Calculated properties

| Compound | Space group | System | experimental value | Method | Calculated smallest direct gap [eV] |
|---|---|---|---|---|---|
| anatase-type ZrO2 | I41/amd | -2.25% uniaxial strain along [001] | unstrained ZrO2 (monoclinic, P21/c): smallest direct gap 5.3 eV (electron energy loss spectroscopy) | GW (G₀W₀@PBEsol) | 5.889 |